Simulation summary

Mo2 Ta5 [R$\bar{3}$m, No. 166] by DFT (PBEsol) => atomic volume 16.8 Å^3/atom
Re1 S4 Se4 W3 [Imm2, No. 44] by GFN1-xTB (tight binding) (remark: doubtful: it relaxed to a cell whose proportions differ from the given one's by over 8%) => atomic volume 17.9 Å^3/atom
Co1 Pd5 Si3 [I$\bar{4}$m2, No. 119] by PET-OMat-S (machine-learned potential) => VRH shear modulus G 49.82 GPa, Hill Young's modulus E$_{H}$ 135.2 GPa, c$_{11}$ 222.7 GPa, c$_{12}$ 133.4 GPa, c$_{13}$ 115.1 GPa, c$_{33}$ 239.4 GPa
Nb6PdGa [Pm-3] by LAK (remark: doubtful: it includes the strain energy of another functional's geometry) => heat of formation -0.12 eV atom⁻¹
C6 F4 I2 [P2$_{1}$/c, No. 14] by PET-MAD-S 1.6+D3(BJ) (machine-learned potential) => atomic volume 17.8 Å^3/atom; vs expt.: volume = 17.39 Å³/atom (180 K, diffraction)
Fe2 O7 P2 [C2/m, No. 12], -0.5% axial strain in the [010] direction by DFT (PBEsol) => atomic volume 10.9 Å^3/atom; vs expt.: unstrained Fe2 O7 P2 (P21/c): volume = 11.11 Å³/atom (298 K, diffraction)
Ge3 Sc5 [P6$_{3}$/mcm, No. 193], (0001)-plane biaxial strain: -1.5% by hybrid DFT (HSE06) => atomic volume 19.6 Å^3/atom
Au1 La2 Li1 O2 S2 [P$\bar{4}$m2, No. 115] by PBEsol+D3 => VRH shear modulus G 35.42 GPa, Hill Young's modulus E$_{H}$ 93.06 GPa, c$_{11}$ 164.5 GPa, c$_{12}$ 55.97 GPa, c$_{13}$ 57.79 GPa